{"compound": "orthorhombic C4H6N2S2Sn", "space_group": "Pmmn", "system": "under 4 GPa", "method": "rVV10", "volume [Å³ per atom]": 11.6, "lab value": "C4H6N2S2Sn (Pmmn) at ambient pressure: volume = 13.92 Å³/atom (174 K, diffraction)"}
{"compound": "orthorhombic LaZr2Pb", "space_group": "Cmcm", "system": "cell parameters taken from LaZr2Sn", "method": "HSE06", "computed band gap [eV]": 0.00}
{"compound": "ScFeC2", "space_group": "Amm2", "system": "+1.6% biaxial strain in the (001) plane", "method": "HISS", "net moment [μB per atom]": 0.48}
{"compound": "LiS8", "space_group": "Cm", "method": "v2-sregTM", "density of states within about 0.2 eV of the Fermi level [states/eV per atom]": 0.207}